Simulation summary

| Compound | Symmetry | System | Theory | Remark | V/N [Å^3/atom] | observed |
|---|---|---|---|---|---|---|
| (YxBi1−x)2Ir2O7 (x = 0.75) | Fd-3m | random alloy | r2SCAN | - | 12 | - |
| InTaxNb1−xO4 (x = 0.9) | P2/c | random alloy | r2SCAN | - | 12 | - |
| orthorhombic AgBrHgS | Pmma | - | r2SCAN+rVV10 | - | 26 | volume = 26.49 Å³/atom (diffraction) |
| (MgxNi1−x)2Si (x = 0.9285) | Fm-3m | random alloy | r2SCAN | - | 21 | - |
| triclinic AgBr6CsI2 | P1 | - | r2SCAN+rVV10 | - | 37 | - |
| RuxCo1−xSi (x = 0.5) | P2_13 | random alloy | r2SCAN | Its Co was calculated without spin, though such an ion may have a moment. In our three tests the state with spin was the lower, so these values may be a wrong state's | 12 | - |
| spinel MnCr2S4 | Fd-3m | - | r2SCAN | - | 18 | volume = 18.45 Å³/atom (diffraction) |
| monoclinic NiTe4V | P2/m | - | r2SCAN+rVV10 | - | 25 | - |
| trigonal AuBaSr | P3m1 | - | r2SCAN+rVV10 | - | 45 | - |
| AlCTi2 MAX phase | P6_3/mmc | - | r2SCAN | - | 14 | - |
| cubic BaO3Ti | Pm-3m | - | r2SCAN | - | 13 | volume = 13.14 Å³/atom (298 K, diffraction) |
| trigonal Cl2SiTb2 | P-3m1 | - | r2SCAN+rVV10 | - | 26 | - |